DFT results

CrWN2 in Cm, Mo substituting for Cr, 1 in 8 | DFT (PBEsol) | lattice parameter a: 4.919 Å | cell parameter along the b axis: 2.857 Å | c: 5.570 Å | average distance from the dopant site to its 6 nearest neighbors: 2.149 Å | ΔV_atom/V_atom: 0.769 %
silicon diselenide in P21/c, silver-for-silicon substitution (Ag_Si) (site 1 of 2), 6.25% Ag substitution | HSE06+D3(BJ) | computed largest spacing between adjacent energy levels near the Fermi level: 1.348 eV | computed occupied-unoccupied gap: 0.739 eV | net spin magnetization integrated over the cell: 1 μ_B | maximum site-projected spin moment: 0.224 μ_B; vs experiment: undoped SiSe2 (phase not stated): band gap 2.4 eV
ilmenite zinc metastannate | r2SCAN meta-GGA | atomic volume: 11 Å³ per atom
ZrIr4Sn6 intermetallic, (001) thin film, ca. 10 Å thick, in the ordered crystal's own setting | mBEEF | E_vac − E_F: 4.9 eV
trirutile O6Ta2V, tellurium-for-tantalum substitution (Te_Ta), sublattice concentration 1/8 | r2SCAN meta-GGA (remark: not the ground state) | net spin magnetization integrated over the cell: 11 μ_B | maximum site-projected spin moment: 2.132 μ_B
Pt5Ni7 in C2/m | r2SCAN meta-GGA | longitudinal wave velocity of the polycrystalline aggregate: 4.783 km/s | isotropic aggregate V_S: 2.462 km/s | Θ_D (elastic): 350.7 K
plutonium monosilicide in Pnma | DFT (PBEsol) | total magnetic moment per atom: 2.9 μB/atom; vs experiment: saturation moment per atom 0.165 μB (saturation magnetisation)
ZrNiGe in P63mc, (10-10) surface, 14.1 Å film | HSE06 hybrid DFT | computed band gap: 0.0 eV
TiCuAl4 intermetallic in I4/mmm, tungsten-for-titanium substitution (W_Ti), sublattice concentration 1/4 | DFT (PBEsol) | density of states N(E) averaged over approximately E_F ± 0.4 eV: 0.608 states/eV per atom
rubidium zinc indium arsenide (RbZnInAs2) in C2/m | HSE06 hybrid DFT | computed largest spacing between adjacent energy levels near the Fermi level: 1.011 eV | computed occupied-unoccupied gap: 1.011 eV
rhombohedral LaNiO3, vanadium-for-lanthanum substitution, sublattice concentration 1/8 | HSE06 hybrid DFT (remark: doubtful: the cell isn't fully relaxed) | density of states N(E) averaged over approximately E_F ± 0.4 eV: 0.003 states/eV per atom | net spin magnetization integrated over the cell: 10 μ_B | maximum site-projected spin moment: 1.656 μ_B
titanium cobalt germanide (Ti2Co3Ge) in P63/mmc, (10-10) slab, 12.5-Å-thick slab | DFT (PBEsol) | E_vac − E_F: 4.3 eV
Al2As5B2Ga in R3m, (11-20) slab, 5.6-Å-thick slab | r2SCAN meta-GGA | surface energy per unit area: 0.7 J/m2
ordered In0.4Al0.6Sb in I-4m2, phosphorus-for-antimony substitution (P_Sb) (site 2 of 3), sublattice concentration 1/15 | DFT (PBEsol) | computed largest spacing between adjacent energy levels near the Fermi level: 0.657 eV | computed occupied-unoccupied gap: 0.657 eV
lithium lutetium telluride (LiLuTe2) in R-3m, (11-20) slab, 10.5-Å-thick slab | HSE06 hybrid DFT | VBM depth below vacuum: 5.2 eV
YTaN2O in Pnma, (100) surface, 11.4 Å film | DFT (PBEsol) | EA: 3.5 eV
F7In3Se, chlorine-for-fluorine substitution (Cl_F) (site 1 of 3) in a sheet, sublattice concentration 1/21 | HSE06 hybrid DFT | computed largest spacing between adjacent energy levels near the Fermi level: 4.451 eV | computed occupied-unoccupied gap: 4.451 eV
C2GePTi4 in P-6m2, neutral phosphorus antisite on the germanium site (P_Ge), 32-atom simulation cell, with respect to the elemental phases | HSE06 hybrid DFT (remark: doubtful: it includes the strain energy of another functional's geometry) | E_form: -0.2 eV
PdAl in P213, Ni substituting for Al, 1 in 16 | HSE06 hybrid DFT | density of states N(E) averaged over approximately E_F ± 0.4 eV: 0.315 states/eV per atom
YCoAl5 intermetallic in P4/mmm, iron-for-cobalt substitution (Fe_Co), 16.7% Fe substitution | DFT (PBEsol) | density of states N(E) averaged over approximately E_F ± 0.4 eV: 0.323 states/eV per atom
PdSe3SnTe in P21 | DFT (PBEsol) | enthalpy of formation: -0.2 eV atom⁻¹
ordered ZnS0.25Se0.75 in P-4m2 | RS-DDH | computed largest spacing between adjacent energy levels near the Fermi level: 2.662 eV | computed occupied-unoccupied gap: 2.662 eV
Zr5AgIn4 intermetallic in P4/mmm, (110) slab, 8.8-Å-thick slab | r2SCAN+rVV10 | E_vac − E_F: 4.0 eV
PtCu4Ga in P-3m1 | optB88-vdW | computed band gap: 0.0 eV
Mg4RhCu intermetallic in I422, (100) slab, 6.3-Å-thick slab | WC | density of states N(E) averaged over approximately E_F ± 0.2 eV: 0.413 states/eV per atom
Ag4ZnCdAl2Te8 in C2 | MACE-MPA-0 (machine-learned potential) | enthalpy of formation: -0.3 eV atom⁻¹
ClSbSe in R-3m, nanosheet, 3-layer slab | HSE06+D3 | computed band gap: 1.5 eV
TaPt intermetallic in Pmma, (001) slab, 19.9-Å-thick slab | r2SCAN+SOC | surface energy per unit area: 2.5 J/m2
barium zinc aluminum silicide (BaZnAlSi2) in I-4m2, (100) slab, 4.4-Å-thick slab | PBEsol+D3(BJ) | E_vac − E_F: 3.4 eV
α-quartz GeO2 in P3121, Te substituting for Ge, 1 in 9 | HSE06 hybrid DFT | average distance from the dopant site to its 4 nearest neighbors: 1.950 Å | ΔV_atom/V_atom: 4.630 %
ScMn2Al5 in I4/mmm, (100) surface, 5.9 Å film | DFT (PBEsol) | total magnetic moment per atom: 0.7 μB/atom
BiClO2Sr in P21/m | DFT-LDA | computed band gap: 3.6 eV; vs experiment: BiClO2Sr (Cmcm): band gap 3.5 eV (powder)